YMnSi (P4/nmm): theory against experiment

Lattice constant a. Calculations give 3.888 Å with r2SCAN+D3(BJ), 3.878 Å with PBEsol and 3.904 Å with r2SCAN. Experiment gives 3.97 Å (powder) and 3.978 Å (powder X-ray diffraction).

Lattice constant c. Calculations give 7.233 Å with r2SCAN+D3(BJ), 7.292 Å with r2SCAN and 7.067 Å with PBEsol. In the lab it is 7.152 Å (powder X-ray diffraction).